Within G₀W₀@r2SCAN, vanadium antimonate (VSbO₄) in P2₁/m, no. 11 is found to have a least direct gap by G0W0 from r2SCAN of 3.99 eV and an excess of the least direct gap over the band gap by G0W0 from r2SCAN of 0.23 eV. F₄NaNbO in Cc, no. 9 was studied in G₀W₀@r2SCAN, where its least direct gap by G0W0 from r2SCAN equals 7.87 eV and its excess of the least direct gap over the band gap by G0W0 from r2SCAN equals 0.02 eV. Within G₀W₀@r2SCAN, BiAlTe in R-3m (start: r²SCAN) is found to have a least direct gap by G0W0 from r2SCAN of 0.93 eV and an excess of the least direct gap over the band gap by G0W0 from r2SCAN of 0.17 eV. defect chalcopyrite CdAl2S4 in I-4 was studied in G₀W₀@r2SCAN, where its least direct gap by G0W0 from r2SCAN equals 4.65 eV and its excess of the least direct gap over the band gap by G0W0 from r2SCAN equals 0.04 eV. In the lab, CdAl2S4 (I-4) shows a band gap of 4.2 eV (tetragonal, approximate). Within G₀W₀@r2SCAN, HgCdSiTe4 in I-4 is found to have a least direct gap by G0W0 from r2SCAN of 2.14 eV and an excess of the least direct gap over the band gap by G0W0 from r2SCAN of 0.00 eV. Within G₀W₀@r2SCAN, CaPbSb2Br4 in P3m1 (start: r²SCAN) is found to have a least direct gap by G0W0 from r2SCAN of 1.94 eV and an excess of the least direct gap over the band gap by G0W0 from r2SCAN of 0.00 eV. calcium indium phosphide (CaIn₂P₂) in P6₃/mmc, no. 194 (start: r²SCAN) was studied in G₀W₀@r2SCAN, where its least direct gap by G0W0 from r2SCAN equals 1.35 eV and its excess of the least direct gap over the band gap by G0W0 from r2SCAN equals 0.07 eV. TaSe2Br2 in C2/m (start: r²SCAN) was studied in G₀W₀@r2SCAN, where its least direct gap by G0W0 from r2SCAN equals 1.83 eV and its excess of the least direct gap over the band gap by G0W0 from r2SCAN equals 0.10 eV. Within G₀W₀@r2SCAN, RhSeCl in P63mc (start: r²SCAN) is found to have a least direct gap by G0W0 from r2SCAN of 2.25 eV and an excess of the least direct gap over the band gap by G0W0 from r2SCAN of 0.17 eV. Within G₀W₀@r2SCAN, epsilon-vanadyl phosphate in Cc, no. 9 is found to have a least direct gap by G0W0 from r2SCAN of 3.76 eV and an excess of the least direct gap over the band gap by G0W0 from r2SCAN of 0.03 eV. sodium thioarsenate (Na₃AsS₄) in P4̄2₁c, no. 114 was studied in G₀W₀@r2SCAN, where its least direct gap by G0W0 from r2SCAN equals 3.63 eV and its excess of the least direct gap over the band gap by G0W0 from r2SCAN equals 0.00 eV. Within G₀W₀@r2SCAN, chalcopyrite cadmium germanium phosphide (start: r²SCAN) is found to have a least direct gap by G0W0 from r2SCAN of 1.65 eV and an excess of the least direct gap over the band gap by G0W0 from r2SCAN of 0.00 eV. In the lab, it shows a band gap of 1.72 eV (chalcopyrite, 298 K, direct). molybdenum disulfide (MoS₂) in P6̄m2, no. 187 (start: r²SCAN) was studied in G₀W₀@r2SCAN, where its least direct gap by G0W0 from r2SCAN equals 2.11 eV and its excess of the least direct gap over the band gap by G0W0 from r2SCAN equals 0.38 eV. ordered SnTe₀.₅Se₁.₅ in P3̄m1, no. 164 (start: r²SCAN) was studied in G₀W₀@r2SCAN, where its least direct gap by G0W0 from r2SCAN equals 0.86 eV and its excess of the least direct gap over the band gap by G0W0 from r2SCAN equals 0.09 eV. magnesium gallium iodide (MgGa₂I₄) in C2/m, no. 12 (start: r²SCAN) was studied in G₀W₀@r2SCAN, where its least direct gap by G0W0 from r2SCAN equals 3.45 eV and its excess of the least direct gap over the band gap by G0W0 from r2SCAN equals 0.17 eV. Cs2LiAlAs2 in Ibam (start: r²SCAN) was studied in G₀W₀@r2SCAN, where its least direct gap by G0W0 from r2SCAN equals 2.77 eV and its excess of the least direct gap over the band gap by G0W0 from r2SCAN equals 0.17 eV. Within G₀W₀@r2SCAN, Na3H(OH)2 in Cm is found to have a least direct gap by G0W0 from r2SCAN of 7.66 eV and an excess of the least direct gap over the band gap by G0W0 from r2SCAN of 0.90 eV. Within G₀W₀@r2SCAN, thorium titanium oxide (ThTiO₄) in I4₁/a, no. 88 (start: r²SCAN) is found to have a least direct gap by G0W0 from r2SCAN of 6.02 eV and an excess of the least direct gap over the band gap by G0W0 from r2SCAN of 0.14 eV. RhPS in Pca21 was studied in G₀W₀@r2SCAN, where its least direct gap by G0W0 from r2SCAN equals 2.43 eV and its excess of the least direct gap over the band gap by G0W0 from r2SCAN equals 0.33 eV. Within G₀W₀@r2SCAN, radium lanthanum niobium oxide (Ra₂LaNbO₆) in C2/m, no. 12 is found to have a least direct gap by G0W0 from r2SCAN of 4.81 eV and an excess of the least direct gap over the band gap by G0W0 from r2SCAN of 0.06 eV. Within G₀W₀@r2SCAN, calciotantite (CaO₁₁Ta₄) (start: r²SCAN) is found to have a least direct gap by G0W0 from r2SCAN of 5.57 eV and an excess of the least direct gap over the band gap by G0W0 from r2SCAN of 0.10 eV. In the lab, CaO11Ta4 (P6322) shows a band gap of 4.5 eV (optical transmission). half-Heusler GePtTi was studied in G₀W₀@r2SCAN, where its least direct gap by G0W0 from r2SCAN equals 2.06 eV and its excess of the least direct gap over the band gap by G0W0 from r2SCAN equals 0.86 eV. Within G₀W₀@r2SCAN, SbTeI in C2/m is found to have a least direct gap by G0W0 from r2SCAN of 1.86 eV and an excess of the least direct gap over the band gap by G0W0 from r2SCAN of 0.47 eV. Within G₀W₀@r2SCAN, B₂CsO₆Ta in Pmn2₁, no. 31 (start: r²SCAN) is found to have a least direct gap by G0W0 from r2SCAN of 6.26 eV and an excess of the least direct gap over the band gap by G0W0 from r2SCAN of 0.39 eV. sodium scandium sulfide (NaScS₂) in R3̄m, no. 166 (start: r²SCAN) was studied in G₀W₀@r2SCAN, where its least direct gap by G0W0 from r2SCAN equals 4.36 eV and its excess of the least direct gap over the band gap by G0W0 from r2SCAN equals 0.95 eV. Within G₀W₀@r2SCAN, Ag₂BGaSe₄ in Pc, no. 7 is found to have a least direct gap by G0W0 from r2SCAN of 2.14 eV and an excess of the least direct gap over the band gap by G0W0 from r2SCAN of 0.00 eV. Within G₀W₀@r2SCAN, ordered Ga₀.₇₅Al₀.₂₅Se in P3m1, no. 156 (start: r²SCAN) is found to have a least direct gap by G0W0 from r2SCAN of 2.45 eV and an excess of the least direct gap over the band gap by G0W0 from r2SCAN of 0.21 eV. Within G₀W₀@r2SCAN, cesium zirconate (Cs₂ZrO₃) in Cmcm, no. 63 is found to have a least direct gap by G0W0 from r2SCAN of 6.19 eV and an excess of the least direct gap over the band gap by G0W0 from r2SCAN of 0.03 eV. SrLaON in I41md was studied in G₀W₀@r2SCAN, where its least direct gap by G0W0 from r2SCAN equals 1.96 eV and its excess of the least direct gap over the band gap by G0W0 from r2SCAN equals 0.07 eV. Within G₀W₀@r2SCAN, rock salt potassium hydride (start: r²SCAN) is found to have a least direct gap by G0W0 from r2SCAN of 6.32 eV and an excess of the least direct gap over the band gap by G0W0 from r2SCAN of 0.00 eV. K₂Se₂Te in Cmc2₁, no. 36 (start: r²SCAN) was studied in G₀W₀@r2SCAN, where its least direct gap by G0W0 from r2SCAN equals 1.78 eV and its excess of the least direct gap over the band gap by G0W0 from r2SCAN equals 0.09 eV. Within G₀W₀@r2SCAN, Cl₂O₅Zr in C2, no. 5 is found to have a least direct gap by G0W0 from r2SCAN of 5.66 eV and an excess of the least direct gap over the band gap by G0W0 from r2SCAN of 0.00 eV.